## FeCo3 [Fm-3m]
PET-OMat-S (machine-learned potential) results
enthalpy of mixing ΔH_mix with respect to pure Im3̄m iron and Im3̄m cobalt: -49.12 meV atom⁻¹

## ordered ZnSe₀.₅Te₀.₅ [#160]
PW91 results
remark: doubtful: it includes the strain energy of another functional's geometry
ΔH_f: -0.58 eV atom⁻¹

## NbVN₂ [#25]
DFT-PBEsol results
Voigt–Reuss–Hill shear modulus: 242.0 GPa
VRH Young's modulus: 586.4 GPa
ν_VRH: 0.212

## BaSi₂(112̄0) [#191], 12.3 Å film
PET-MAD-S 1.6 (machine-learned potential) results
surface energy γ: 0.38 J m-2

## ZrCoH3 [Cmcm], (100) surface, 5.3 Å film
DFT-PBEsol results
surface energy γ: 2.12 J m-2

## CoCuAl₂(110) [#123], 8.2 Å film
DFT (LDA) results
net spin moment: 0.00 μB per atom

## Pt4SeS7 [P3m1], sheet, 2 layers
DFT-HSE06 results
remark: doubtful
EA: 4.71 eV

## Hf₂ZrNbO₈ [#38], neutral O vacancy (site 2 of 6), 24-atom cell, from the pure elements
DFT-PBEsol results
defect formation energy: 4.74 eV

## ordered In₀.₅Al₁.₅O₃ [#146]
DFT-PBE results
a-axis lattice constant: 5.002 Å
c lattice constant: 13.45 Å

## B1 RbBr
PBE0@PBE results
computed min. direct gap: 6.256 eV
measured: band gap = 7.4 eV (rocksalt)

## Ta₂Si [#140], neutral Ta vacancy, 24-atom cell
DFT-PBE results
DOS near E_F (about ±0.4 eV): 0.586 states/eV per atom

## B2 ZrRu [#221]
DFT-PBEsol results
DOS near E_F (about ±0.4 eV): 0.375 states/eV per atom

## ZrSiC₂(101̄0) [#186], 11.4 Å film
PET-MAD-S 1.6 (machine-learned potential) results
surface energy γ: 1.11 J m-2

## ordered W₀.₅Mo₀.₅Si₂(100) [#65], 11.2 Å film
DFT (LDA) results
surface energy γ: 2.58 J m-2

## MoVS4 [P-6m2]
PBE+D3(BJ) results
DOS near E_F (about ±0.4 eV): 0.293 states/eV per atom
spin polarization near the Fermi level: -19.10 %
largest single-site spin moment (m_max): 0.693 Bohr magnetons

## rock salt PbSe [#225], Cl incorporated on the Se sublattice, 1 in 16
SCAN results
computed largest E_g near the Fermi energy: 0.444 eV
computed energy of the lowest unoccupied state relative to the highest occupied state: 0.000 eV
measured: undoped PbSe (Fm-3m): band gap = 0.27 eV (powder, diffuse reflectance)